DFT results

CoNiB (#69), external pressure of 16 GPa by DFT-PBEsol → average DOS within approximately ±0.2 eV of the Fermi level 0.744 states/eV per atom, spin polarisation of the electronic states near the Fermi level -4.66 %, maximum atom-resolved spin moment 0.433 μ_B
Na2MgZnAs2 (#115), +2% (001) biaxial strain by DFT-PBEsol → unit-cell parameter a 4.307 Å, lattice parameter c 7.025 Å, mass density 3.639 g/cm³, nearest-neighbor distance averaged over all atoms 2.755 Å, distance from zinc to the closest atom in its first coordination shell 2.639 Å, longest center-to-vertex distance in the Zn coordination polyhedron 2.639 Å
Ta3VO10 (Pm), at 20 GPa by DFT-PBEsol → harmonic mean of the directional hole effective masses 2.105 m₀
SmCo4Ni5Ge4 (#140) by DFT-PBE → volume 13 Å3/atom
bcc Fe (Im-3m), at 8 GPa by DFT-PBE → volume 11 Å3/atom [experimental value: Fe (Im-3m) at ambient pressure: volume = 11.84 Å³/atom (diffraction)]
WMo2 (#69), -1% uniaxial deformation along [001] by DFT-r2SCAN → average DOS within approximately ±0.2 eV of the Fermi level 0.483 states/eV per atom, average electron speed at the Fermi level 8.206 10⁵ m/s
Y6Co2Sn (#71) by DFT-PBE → volume 25 Å3/atom
Mn2Ni4HgGe (#166) by DFT-r2SCAN → average DOS within approximately ±0.2 eV of the Fermi level 0.700 states/eV per atom, spin polarisation of the electronic states near the Fermi level -44.58 %, maximum atom-resolved spin moment 3.791 μ_B
alpha-magnesium sulfate by DFT-PBEsol → mass density 2.830 g/cm³, nearest-neighbor distance averaged over all atoms 1.566 Å, unit-cell parameter a 6.416 Å, lattice parameter b 7.185 Å, lattice parameter c 6.127 Å, ⟨d_NN⟩ (Mg site, 8-fold coordination) 2.324 Å [experimental value: density = 2.93 g/cm³, a = 5.169, b = 7.868, c = 6.467 Å (4.2 K, neutron powder diffraction, on the paper's own axes)]
NbTi3C2Si2 (#25), +0.5% (010) biaxial strain by DFT-PBEsol → (010) out-of-plane strain -0.219 %
Ba2SrTi3O9 (Cmmm), -1.5% biaxial strain in the (001) plane by rigid-ion Morse (force field) → volume 12 Å3/atom
ZrSnSe2Te2, nanosheet, -1.5% in-plane biaxial strain by DFT-PBEsol → average DOS within approximately ±0.2 eV of the Fermi level 0.257 states/eV per atom, strain energy per atom 4.332 meV/atom, average in-plane stress σ_2D (+ tensile, − compressive) -1.035 N/m
GaPNSb (#156), cell parameters taken from GaBNSb by DFT-PBEsol → nearest-neighbor distance averaged over all atoms 1.972 Å, average first-shell bond length around the P site 1.716 Å
SnC3O8 (#5), cell parameters taken from GeC3O8 by DFT-HSE06 → computed direct band gap 5.056 eV
ordered Si0.875Ge0.125 (#8) by DFT-PBEsol → heat of formation 0.0 eV/atom
HgSiCS (P3m1) by DFT-PBEsol (remark: doubtful: the cell is unstable against strain in DFT) → elastic constant C11 199.2 GPa, elastic constant C12 66.69 GPa, elastic constant C13 66.32 GPa, elastic constant C33 330.5 GPa, elastic constant C44 -16.46 GPa
HfWCN (#160) by DFT-PBEsol → average DOS within approximately ±0.2 eV of the Fermi level 0.300 states/eV per atom, average electron speed at the Fermi level 6.712 10⁵ m/s
ordered MnSe0.75Te0.25, nanosheet, uniaxial strain ε_xx = +0.75%, x ∥ shortest lattice vector by DFT-PBEsol → resulting in-plane strain in the transverse direction -0.653 %
WMoS4 (P-6m2), +3% biaxial strain in the (0001) plane by PBE0@PBE → computed band gap E_g 1.5 eV [experimental value: unstrained WMoS4 (alloy, P63/mmc): band gap = 1.4 eV (photoluminescence at ambient conditions)]
TiSi (Cmmm), -2% uniaxial strain along [001] by DFT-PBEsol → unit-cell parameter a 3.658 Å, lattice parameter b 4.130 Å, lattice parameter c 3.711 Å, mass density 4.500 g/cm³, nearest-neighbor distance averaged over all atoms 2.605 Å, distance from titanium to the closest atom in its first coordination shell 2.605 Å [experimental value: unstrained TiSi (yeite, FeB type, Pnma): density = 4.24 g/cm³ (single crystal, calculated from EBSD cell and empirical formula)]
ScGaO3 (#194), -1% uniaxial deformation along [0001] by AM05 → computed band gap E_g 2.9 eV
Cd4ZnHgTe6 (#6) by DFT-r2SCAN → distance from tellurium to the closest atom in its first coordination shell 2.658 Å, longest center-to-vertex distance in the Te coordination polyhedron 2.868 Å
PtPb (P63/mmc) by MACE-MPA-0 (machine-learned potential) (remark: without LO-TO splitting) → highest-frequency Γ mode without LO–TO splitting 134 cm-1
ZnSnO3 (C2/m), -0.8% biaxial strain in the (100) plane by DFT-PBE → unit-cell parameter a 13.14 Å, lattice parameter b 3.250 Å, lattice parameter c 6.125 Å, mass density 6.069 g/cm³, nearest-neighbor distance averaged over all atoms 1.986 Å, distance from zinc to the closest atom in its first coordination shell 1.935 Å
Al2B2N3P (#8) by DFT-PBE → unit-cell parameter a 11.14 Å, lattice parameter b 3.055 Å, lattice parameter c 5.225 Å, mass density 3.104 g/cm³, nearest-neighbor distance averaged over all atoms 1.703 Å, angle β between the conventional lattice vectors a and c 116.7 deg
CoNiSn (#156) by DFT-PBEsol → volume 13 Å3/atom [experimental value: CoNiSn (P63/mmc): volume = 12.76 Å³/atom (diffraction)]
KBiO2 (R-3m) by SevenNet-l3i5 (machine-learned potential) → B_0 61 GPa
AgInCl4 (#12) by DFT (LDA) → B_0 24 GPa
L12 Pd3Fe by DFT-r2SCAN → volume 14 Å3/atom
CaGa2P2 (P63/mmc) by vdW-DF-C09 → volume 21 Å3/atom
TiSiC2 (#186), cell parameters taken from ZrSiC2 by DFT-PBEsol → computed direct band gap 1.186 eV
CsMnI3 (cesium manganese iodide) (#194) by revTPSS → magnetic moment 0.0 μB/atom